Computed values

DFT-HSE06 run on thallium indium diselenide (TlInSe₂) (space group R-3m, no. 166) finished: calculated band-gap energy = 0.51 eV [measured: TlInSe2 (I4/mcm): band gap = 1.18 eV (300 K, optical absorption edge)]